DFT results

Task: estimate the B3PW91 result for monoclinic AlCr2NaO8 (#12).
Answer: theoretical direct band gap 4.005 eV

Task: estimate the DD-RSH-CAM result for cubic OZn (#216) (shear strain of +1.12% between the [110] and [001] directions).
Answer: theoretical direct band gap 3.201 eV and median energy of optical transitions 10.29 eV
Experimentally, unstrained OZn (zinc blende, F-43m) has a band gap of 3.27 eV.

Task: estimate the optB88-vdW result for rhombohedral BiFO (#166) (shear strain of +3% between the [1-100] and [0001] directions).
Answer: theoretical direct band gap 3.233 eV
In the lab, unstrained BiFO (P4/nmm) shows a band gap of 3.64 eV (optical gap).

Task: estimate the DD-r²SCANH result for orthorhombic BrH3Pb (#36) (under 2.5 GPa).
Answer: theoretical direct band gap 4.872 eV

Task: estimate the DFT-HSE06 result for Rb3NaAu2P2 (Pm).
Answer: theoretical direct band gap 1.426 eV

Task: estimate the BEEF-vdW result for monoclinic Ge6Se5Te (#12).
Answer: theoretical direct band gap 0.184 eV

Q: What does DFT-HSE06 give for monoclinic In2O7Si2 (#11) (under uniaxial strain of +1.5% in the [100] direction)?
A: The theoretical direct band gap is 4.335 eV.

Q: What does r²SCAN+D3(BJ) give for monoclinic C6H4BBrO2 (#15) (-2.25% biaxial strain parallel to (001), zero out-of-plane strain)?
A: The theoretical direct band gap is 3.912 eV.

Task: estimate the DFT-HSE06 result for Cu2HgGeSe2Te2 (C2) (remark: doubtful).
Answer: theoretical direct band gap 0.407 eV

Task: estimate the HSE06+D3 result for trigonal Mo3Se4Te2 (#156) (under 3 GPa).
Answer: theoretical direct band gap 1.280 eV

Q: What does DFT-HSE06 give for cubic C6CoCs2N6Na (#225)?
A: The theoretical direct band gap is 6.868 eV and the orientationally averaged effective hole mass (harmonic average) is 4.864 mₑ.

Q: What does DD-RSH-CAM give for cubic Ba2GaO6Ta (#225)?
A: The theoretical direct band gap is 6.523 eV.